First-principles data

We ran HSE06@PBE on BaPbHf2O6 [Pmm2, no. 25] and found that its calculated electronic band gap is 5.0 eV.

We ran r²SCAN on Ag2V3S6Te [P-62m, no. 189] and found that its mean atomic volume is 18 Å3/atom. Experimentally, Ag2V3S6Te (P-62m) has a volume of 17.74 Å³/atom (293 K, diffraction).

We ran GGA-PBEsol on cuprite (dicopper oxide) and found that its mean atomic volume is 13 Å3/atom. Measurements on it find a volume of 12.96 Å³/atom (diffraction).

We ran r²SCAN on HfZr2TiO8 [C222, no. 21] (-0.8% [001] uniaxial strain) (remark: without LO-TO splitting) and found that its highest phonon wavenumber at q = 0 (without LO–TO splitting) is 823 cm⁻¹.

When gamma-MoC [P-6m2] (-0.5% uniaxial strain along [0001]) is calculated with DFT-LDA, the calculated electronic band gap is 0.0 eV. When unstrained MoC (phase not stated) is measured, the band gap is 0 eV (a metal, no gap).

We ran GGA-PBE on Tb2Co14Ga3 [R3m, no. 160] and found that its enthalpy of formation is -0.2 eV/atom.

When SnSi2O6 [C2, no. 5] is calculated with GGA-PBE, the enthalpy of formation is -2.2 eV/atom.

When InGaTe3 [P63/mmc, no. 194] is calculated with PET-MAD-S 1.6+D3(BJ) (machine-learned potential), the lowest optical-branch frequency at the BZ center (negative for an imaginary mode) is -127.0 cm⁻¹.

We ran GGA-PBEsol on CsPbBr3 (cesium lead tribromide) [I4/mcm, no. 140] (remark: without LO-TO splitting) and found that its highest phonon wavenumber at q = 0 (without LO–TO splitting) is 155 cm⁻¹.

We ran vdW-DF2 on IrRhAg6 [P-6m2, no. 187] and found that its density of states N(E) averaged over approximately EF ± 0.2 eV is 0.821 states/eV per atom.

When CsV2P2 [I4/mmm, no. 139] is calculated with GGA-PBE, the enthalpy of formation is -0.5 eV/atom.

When GeBiSb3S7 [P3m1, no. 156] is calculated with rev-vdW-DF2, the calculated electronic band gap is 0.4 eV.

We ran r²SCAN on LiPdGaF6 [P-31c, no. 163] and found that its mean atomic volume is 11 Å3/atom.

When Hg4CoO5 [C2/m, no. 12] is calculated with r²SCAN, the maximum spin magnetic moment on a single atom is 2.730 Bohr magnetons.

When klockmannite CuSe [P63/mmc] (at 10 GPa) is calculated with PET-OMAD-S (machine-learned potential), the mean atomic volume is 17 Å3/atom. In experiments on CuSe (P63/mmc) at ambient pressure, the volume is 19.31 Å³/atom (diffraction).

We ran HSE06@PBE on WSeTe [P63mc, no. 186] (biaxial ε∥ = +1.5%, (0001) plane) and found that its calculated minimum vertical band gap is 1.749 eV.